Calculations on chalcopyrite CuInTe2 (P = 3 GPa) with LDA yield a calculated E_g (direct) of 0.255 eV. When CuInTe2 (I-42d) at ambient pressure is measured, the band gap is 0.95 eV.

Calculations on LiI (P63mc) with PBEsol yield a calculated E_g (direct) of 4.317 eV. As measured, LiI (P63mc) has an optical gap of 6.12 eV (film, exciton spectrum).